Calculated properties

Li$_{5}$Fe$_{5}$Cr$_{2}$O$_{12}$ (#5) by r²SCAN -> formation energy per atom -1.97 eV/atom
LaPt$_{8}$PbB$_{2}$ (#191) by r²SCAN -> formation energy per atom -0.54 eV/atom
FeNiSi (#62) by r²SCAN -> formation energy per atom -0.27 eV/atom
Ca$_{2}$AuSi$_{2}$ (#71) by r²SCAN -> formation energy per atom -0.58 eV/atom
BiNb$_{2}$O$_{6}$F (#74) by r²SCAN -> formation energy per atom -2.54 eV/atom
CaYMn$_{4}$Ge$_{4}$ (#123) by r²SCAN -> formation energy per atom -0.55 eV/atom
Ca$_{7}$Ge$_{3}$N$_{2}$ (#139) by r²SCAN -> formation energy per atom -0.75 eV/atom
Sc$_{2}$Rh$_{5}$BeB$_{2}$ (#127) by r²SCAN -> formation energy per atom -0.88 eV/atom
BaAu$_{5}$ (#191) by r²SCAN -> formation energy per atom -0.49 eV/atom
YAlCO (#186) by r²SCAN -> formation energy per atom -1.84 eV/atom
AgO (#131) by r²SCAN -> formation energy per atom -0.15 eV/atom; vs expt.: AgO (P21/c): formation enthalpy -12 kJ/mol (at 298 K)
Er$_{2}$Re$_{3}$Co (#194) by r²SCAN -> formation energy per atom -0.25 eV/atom
VTcGa (#123) by r²SCAN -> formation energy per atom -0.25 eV/atom
Pd$_{5}$TlAs (#123) by r²SCAN -> formation energy per atom -0.38 eV/atom
K2NiF4-type SrLaCoO$_{4}$ (#107) by r2SCAN+U -> formation energy per atom -2.72 eV/atom
MnP-type FeP (Pnma) by r²SCAN -> formation energy per atom -0.45 eV/atom; vs expt.: formation enthalpy -28 kcal/mol (298 K)
Sc3Mn4Ge4 (Immm) by r²SCAN -> formation energy per atom -0.59 eV/atom
SrIr$_{2}$In$_{5}$ (#71) by r²SCAN -> formation energy per atom -0.39 eV/atom
ordered Sn$_{0.5}$Ge$_{0.5}$O$_{2}$ (#13) by r²SCAN -> formation energy per atom -1.81 eV/atom
4H-SrMnO$_{3}$ by PBE0 -> formation energy per atom -2.33 eV/atom
ZnCrO(PO$_{4}$) (#15) by r2SCAN+U -> formation energy per atom -2.27 eV/atom
CsLi$_{2}$Sb (#59) by r2SCAN+rVV10 -> formation energy per atom -0.70 eV/atom
Cd$_{2}$SnO$_{4}$ (#55) by r2SCAN+rVV10 -> formation energy per atom -1.62 eV/atom
Ba$_{6}$Au$_{3}$In (#11) by r²SCAN -> formation energy per atom -0.58 eV/atom